{"compound": "UMn₂Ge₂", "space_group": "I4/mmm, #139", "system": "biaxially strained by +1.2% in the (001) plane", "method": "HISS", "computed band gap [eV]": 0.0, "lab value": "unstrained UMn2Ge2 (I4/mmm): band gap = 0 eV (a metal, no gap)"}
{"compound": "AuIn₃P₂Te₂", "space_group": "P4̄m2, #115", "method": "DFT (PBEsol)", "crystal density [g/cm^3]": 6.174, "mean NN distance [Å]": 2.616, "length of lattice vector a [Å]": 4.316, "c [Å]": 12.40, "average Au-site bond length (4 nearest neighbors) [Å]": 2.685}
{"compound": "Rh2RuAl4", "space_group": "R3m", "method": "DFT (PBEsol)", "volume per atom [Å^3/atom]": 14}
{"compound": "MnFe5Co6", "space_group": "Cmmm", "method": "DFT (r2SCAN)", "remark": "doubtful: it includes the strain energy of another functional's geometry", "E_f [eV/atom]": 0.1}
{"compound": "Nb₄WMo₃", "space_group": "I4/mmm, #139", "system": "I4/mmm ordered phase, 42% dissimilar pairs", "method": "PET-MAD-S 1.6 (machine-learned potential)", "volume per atom [Å^3/atom]": 17}
{"compound": "Li₆AsBi", "space_group": "P6̄m2, #187", "method": "BEEF-vdW", "hole effective mass m_h* harmonically averaged over directions [m₀]": 0.290}
{"compound": "C₂₀H₁₂N₄NiS₈", "space_group": "P1̄, #2", "system": "at 1 GPa", "method": "rVV10", "length of lattice vector a [Å]": 5.690, "length of lattice vector b [Å]": 7.456, "c [Å]": 13.08, "crystal density [g/cm^3]": 1.958, "mean NN distance [Å]": 1.309, "shortest C–X distance (X in the first shell) [Å]": 1.092}
{"compound": "Rb₂PuCl₆", "space_group": "P3̄m1, #164", "method": "DFT (PBEsol)", "lowest optical phonon frequency at Γ (imaginary shown as negative) [cm^-1]": -26.60}